formula	symmetry	case	method	remark	result	observed
ZrMoGeSi$_3$	Amm2	constrained to the WMoGeSi$_3$ lattice	DFT-PBEsol	-	density of states within about 0.2 eV of the Fermi level 0.369 states/eV per atom	-
ordered CdSe$_{0.75}$S$_{0.25}$	P$\bar{4}$3m	-	DFT-PBE	-	volume 28.8 Å³/atom	-
AlGaO3	R32	-	DFT-r2SCAN	doubtful: it includes the strain energy of another functional's geometry	energy of formation -2.72 eV/atom	-
Na$_2$Ge$_2$Se$_5$	Cmcm	-	DFT-HSE06	-	calculated band gap 2.65 eV	-
CdHgZnTe3	P3m1	-	Stillinger-Weber (force field)	-	shear modulus (Hill average) 17.92 GPa; Young's modulus (Hill average) 47.63 GPa; elastic constant C11 76.80 GPa; elastic constant C12 35.66 GPa; elastic constant C13 30.83 GPa; elastic constant C33 70.64 GPa	-
CoNi3Si2	P-3m1	-	PET-OMat-S (machine-learned potential)	without LO-TO splitting	top optical phonon 397 cm-1	-
Cu$_2$ZnSnS$_4$ (CZTS)	I$\bar{4}$2m	-	revPBE+D3(BJ)	-	energy of formation -0.52 eV/atom	Cu2ZnSnS4 (I-4): formation enthalpy = -468 kJ/mol, or -0.606 eV per atom (at 298 K, by reaction calorimetry from simple sulphides)
VOBr (vanadium(III) oxybromide)	-	2D form, biaxially strained in plane by +4%	optB86b-vdW+U	-	largest spin moment on one atom 1.925 μB	-